Task: estimate the DFT-r2SCAN result for LiSrTl4 in Cmcm.
Answer: average volume per atom 27.4 Å³ per atom

Q: What does r2SCAN+rVV10 give for ordered ZnTe0.5S0.5 in I-42d, No. 122?
A: The average volume per atom is 23.4 Å³ per atom.

Q: What does DFT-r2SCAN give for BiGa8As7 in F-43m, No. 216?
A: The average volume per atom is 23.8 Å³ per atom.

Task: estimate the DFT-r2SCAN result for YSbO4 in P21/c, No. 14.
Answer: average volume per atom 12.5 Å³ per atom

Q: What does DFT-r2SCAN give for Ba5As2O2 in P4/mmm, No. 123?
A: The average volume per atom is 31.1 Å³ per atom.

Task: estimate the DFT-r2SCAN result for Ga2ZnLa3 in P-3m1, No. 164.
Answer: average volume per atom 26.8 Å³ per atom

Q: What does DFT-HSE06 give for Mg6Se5S in C2/m, No. 12?
A: The average volume per atom is 19.9 Å³ per atom.

Q: What does DFT-r2SCAN give for ThSc2 in R-3m?
A: The average volume per atom is 27.1 Å³ per atom.

Task: estimate the DFT-r2SCAN result for Sr3Cu4Zn4 in C2/m (no spin).
Answer: average volume per atom 21.1 Å³ per atom

Q: What does DFT-HSE06 give for ErCs3Te3 in C2/m, No. 12?
A: The average volume per atom is 54.0 Å³ per atom.

Task: estimate the DFT-r2SCAN result for Pt4CaNa in F-43m, No. 216.
Answer: average volume per atom 18.1 Å³ per atom

In the lab, In6Ba4O13 (Iba2) shows a volume of 15.51 Å³/atom (diffraction).
Q: What does DFT-r2SCAN give for In6Ba4O13 in Iba2, No. 45?
A: The average volume per atom is 15.8 Å³ per atom.

Q: What does r2SCAN+rVV10 give for B20 RuGe in P213, No. 198?
A: The average volume per atom is 14.2 Å³ per atom.

When Y2Si2O7 (C2/m) is measured, the volume is 12.92 Å³/atom (280 K, diffraction).
Task: estimate the PBE0 result for β-yttrium disilicate in C2/m, No. 12.
Answer: average volume per atom 13.0 Å³ per atom

Task: estimate the r2SCAN+rVV10 result for Nd4As3Te in Cmmm, No. 65.
Answer: average volume per atom 28.3 Å³ per atom

Q: What does DFT-r2SCAN give for ZrMoMn in Cmcm?
A: The average volume per atom is 17.0 Å³ per atom.